| Compound | Space group | Case | Theory | Result | experiment |
|---|---|---|---|---|---|
| ordered InSe<sub>0.5</sub>S<sub>0.5</sub> | P3m1 | - | PBE+D3(BJ) | lattice parameter a 3.959 Å; lattice constant c 16.33 Å; ρ 5.106 g/cc; average nearest-neighbor distance ⟨d<sub>NN</sub>⟩ 2.598 Å; average interlayer spacing 8.163 Å | - |
| fluorite calcium difluoride | - | Se<sub>F</sub> defect, 1 in 16 | r²SCAN | lattice parameter a 5.614 Å; average nearest-neighbor distance at the 4-coordinate dopant site 2.638 Å; relative variation of the volume per atom 9.254 % | - |
| ordered Ge<sub>0.1875</sub>Si<sub>0.8125</sub> | Cm | - | GGA-PBEsol | lattice parameter a 25.40 Å; lattice parameter b 3.882 Å; lattice constant c 6.711 Å | - |
| ordered Ta<sub>0.5</sub>Nb<sub>0.5</sub>C | P-6m2 | O<sub>C</sub> defect (next to 3 Nb and 2 Ta), 6.25% O | GGA-PBE | lattice parameter a 3.707 Å; lattice constant c 4.434 Å; average nearest-neighbor distance at the 5-coordinate dopant site 2.224 Å; relative variation of the volume per atom -0.080 % | - |
| BiSSbTe<sub>2</sub> | R3m | - | PBE+D3(BJ) | lattice parameter a 4.193 Å; lattice constant c 29.14 Å | - |
| orthorhombic argentic fluoride | - | - | PBE+D3(BJ) | lattice parameter a 5.257 Å; lattice parameter b 5.679 Å; lattice constant c 5.806 Å; ρ 5.589 g/cc; average nearest-neighbor distance ⟨d<sub>NN</sub>⟩ 2.102 Å; average interlayer spacing 2.903 Å | a = 5.101, b = 5.568, c = 5.831 Å (diffraction, on the paper's own axes), density 5.942 g/cm³ (293 K) |
| B2 iron rhodium | Pm-3m | Ag<sub>Rh</sub> defect, 1 in 16 | GGA-PBEsol | lattice parameter a 2.969 Å; average nearest-neighbor distance at the 8-coordinate dopant site 2.613 Å; relative variation of the volume per atom 0.611 % | - |
| ordered Ga<sub>1.5</sub>Al<sub>0.5</sub>O<sub>3</sub> | R3 | - | GGA-PBEsol | lattice parameter a 4.948 Å; lattice constant c 13.34 Å | - |